Calculated properties

rhombohedral Mg2Cu3S4Te in R3m, -3% uniaxial strain along [0001]; PET-OMat-S (machine-learned potential) (remark: without LO-TO splitting); highest phonon wavenumber at q = 0 (without LO–TO splitting): 400 cm^-1
monoclinic Sb3GaS4Te2 in Cm; HSE; calculated VBM–CBM gap: 0.00 eV
cubic NaCaIrH6 in F-43m; HSE; min. optical phonon freq. at Γ (imag. as negative): 160.1 cm^-1
hexagonal TaCu2 in P6/mmm; r²SCAN; N(E) within ~0.2 eV of E_F: 0.318 states/eV per atom; average v_F: 5.471 10⁵ m/s; isotropically averaged Drude plasma energy: 4.852 eV; free-carrier plasma energy in the ab plane: 2.684 eV; c-axis Drude plasma frequency: 7.497 eV; ⟨ρλ⟩ (orientational average): 14.90 10⁻¹⁶ Ω m²
monoclinic Ge2PtS6 in C2/m; rVV10; crystal density: 4.874 g/cm³; mean NN distance: 2.413 angstrom; lattice parameter a: 12.73 angstrom; length of lattice vector b: 3.544 angstrom; c: 8.316 angstrom; interaxial angle β in the conventional cell: 104.6 °
rhombohedral ScSbCr2O6 in R3; r²SCAN (remark: not the ground state); E_f: -2.39 eV/atom
trigonal La2Rh in P-3m1; GGA-PBEsol; E_f: -0.46 eV/atom
fluorite-type nickel disilicide, +1% uniaxial strain along [110]; r²SCAN; N(E) within ~0.2 eV of E_F: 0.273 states/eV per atom; average v_F: 6.618 10⁵ m/s; isotropically averaged Drude plasma energy: 5.272 eV; ⟨ρλ⟩ (orientational average): 14.25 10⁻¹⁶ Ω m²; strain energy per atom: 0.291 meV/atom; σ_uniaxial (tensile > 0): 1.274 GPa [measured: unstrained NiSi2 (Fm-3m): plasma energy = 4.6 eV (Drude fit to optical constants)]
AlIn3Sb4 in P-43m; GGA-PBEsol; highest Γ-point phonon frequency of the simulation cell: 289.6 cm^-1; mixing enthalpy with respect to F-43m InSb and F-43m AlSb: 6.052 meV/atom
orthorhombic ordered Mg0.4Cd0.6S0.8Se0.2 in Imm2; HSE; calculated VBM–CBM gap: 2.65 eV
WC-type osmium monoboride; BLYP; atomic volume: 11.0 Å³ per atom
orthorhombic hafnium(IV) oxide in Pca2_1; PET-OMat-S (machine-learned potential); atomic volume: 11.2 Å³ per atom [measured: HfO2 (P21/c): volume = 11.53 Å³/atom (diffraction)]
rhombohedral Co2PdSn4 in R-3m; r²SCAN; min. optical phonon freq. at Γ (imag. as negative): 91.40 cm^-1
tetragonal BaMgAu2Zn in I-4m2; HSE; min. optical phonon freq. at Γ (imag. as negative): 62.59 cm^-1
Pb2CGe in P63mc; N12 (remark: without LO-TO splitting); highest phonon wavenumber at q = 0 (without LO–TO splitting): 437 cm^-1
rhombohedral RbAlC2O6 in R-3; HSE; elastic stiffness coefficient c33: 63.79 GPa; elastic stiffness coefficient c44: 18.66 GPa; Voigt-Reuss-Hill Poisson ratio ν_VRH: 0.262; v_L (polycrystal): 5.960 km/s; transverse acoustic velocity v_T in polycrystalline form: 3.383 km/s; Θ_D (elastic): 485.1 K